Computed values

At the GFN1-xTB (tight binding) level, zinc-blende boron phosphide ((001) in-plane biaxial strain of +2.4%, no out-of-plane cell relaxation) shows an electron effective mass m* of 0.55 m0. Experiment gives unstrained BP (zincblende, F-43m) an electron mass of 0.67 m_e (300 K).

According to r²SCAN+rVV10, CaF2 (Fm-3m) (-1% biaxial strain in the (001) plane) has an electron effective mass m* of 0.56 m0.

According to TASK, sphalerite (zinc sulfide) has an electron effective mass m* of 0.24 m0. Experimentally, it has an electron mass of 0.34 m_e (cubic).

According to GGA-PBEsol, BaCu2Se2 (I4/mmm, #139) (-1% equibiaxial strain in (001)) (remark: doubtful: the gap is so narrow that the bands may be inverted) has an electron effective mass m* of 0.13 m0.

According to DFT-LDA, Sc2GaN3 (P-3m1, #164) has an electron effective mass m* of 0.39 m0.

At the mBJ level, rock-salt lithium iodide (-0.75% equibiaxial strain in (001)) (remark: doubtful) shows an electron effective mass m* of 0.56 m0.

According to DFT-LDA, wurtzite aluminum arsenide (remark: doubtful) has an electron effective mass m* of 0.31 m0. Experimentally, AlAs (F-43m) has an electron mass of 0.71 m_e (low temperature).

According to PW91, ScGaAlN3 (P3m1, #156) (keeping the ScInAlN3 lattice) has an electron effective mass m* of 0.46 m0.

At the RPBE level, MgInAlO4 (R3m, #160) shows an electron effective mass m* of 0.30 m0.

According to r²SCAN, Ga3P2As (I-4m2, #119) (remark: doubtful) has an electron effective mass m* of 0.31 m0.

According to MS2, NaTlO2 (R-3m) (at 1.5 GPa) has an electron effective mass m* of 0.23 m0.

At the GGA-PBEsol level, CaZn2P2 (P-3m1, #164) shows an electron effective mass m* of 0.32 m0.

According to GGA-PBEsol, CaZnSbF (P4/nmm, #129) (remark: doubtful: the gap is so narrow that the bands may be inverted) has an electron effective mass m* of 0.18 m0.

At the PBEsol+D3(BJ) level, GaAl2P2As (P3m1, #156) (+3% equibiaxial strain in (0001)) shows an electron effective mass m* of 0.14 m0.

At the revPBE+D3(BJ) level, 3C-silicon carbide (F-43m, #216) (ε_[110] = +2%, uniaxial) (remark: doubtful: the result may have an error that comes from the set-up or the analysis) shows an electron effective mass m* of 0.30 m0. In the lab, unstrained SiC (zincblende, F-43m) shows an electron mass of 0.31 m_e.

At the vdW-DF-C09 level, calcium hexafluorosilicate (CaSiF6) (Fm-3m, #225) shows an electron effective mass m* of 0.57 m0.

According to DFT-LDA, tetragonal platinum(II) sulfide has an electron effective mass m* of 1.08 m0.

At the DFT-LDA level, cubic zinc selenide shows an electron effective mass m* of 0.09 m0. Measurements on it find an electron mass of 0.17 m_e.

According to PBEsol+D3(BJ), zinc-blende aluminum phosphide has an electron effective mass m* of 0.31 m0.

According to GGA-PBEsol, B1 sodium fluoride (under 1.5 GPa) has an electron effective mass m* of 0.55 m0.

According to BLYP+D3(BJ), potassium antimonide (K3Sb) (P63/mmc, #194) has an electron effective mass m* of 0.14 m0.

At the GGA-PBEsol level, Sc2InN3 (I4/mmm, #139) (+1.5% equibiaxial strain in (001)) shows an electron effective mass m* of 0.30 m0.

According to GGA-PBEsol, BGaP2 (P-4m2, #115) (remark: doubtful: the gap is so narrow that the bands may be inverted) has an electron effective mass m* of 0.25 m0.

According to mBJ, cassiterite (tin dioxide) has an electron effective mass m* of 0.26 m0. Measurements on it find an electron mass of 0.3 m_e (density-of-states).

At the GGA-PBEsol level, Ca3Ga3Sn2GeH3 (R3, #146) (remark: doubtful) shows an electron effective mass m* of 0.19 m0.

At the GGA-PBE level, rhombohedral potassium niobate (R3m, #160) (remark: doubtful) shows an electron effective mass m* of 0.92 m0.

At the GLLB-SC level, wurtzite AlN (P63mc) shows an electron effective mass m* of 0.32 m0.

At the DFT-LDA level, antiperovskite K3BrO (keeping the K3AuO lattice) shows an electron effective mass m* of 0.32 m0.

According to GGA-PBEsol, ZrSnS4 (I-4, #82) has an electron effective mass m* of 0.67 m0.

According to GGA-PBE, zinc-blende cadmium telluride (+3% uniaxial deformation along [001], cell otherwise fixed) has an electron effective mass m* of 0.05 m0. As measured, unstrained CdTe (F-43m) has an electron mass of 0.096 m_e.

At the GGA-PBEsol level, Al3PSb2 (I-4m2) (+3.38% shear strain between [001] and [100]) shows an electron effective mass m* of 0.17 m0.

According to GGA-PBEsol, antifluorite lithium selenide has an electron effective mass m* of 0.37 m0.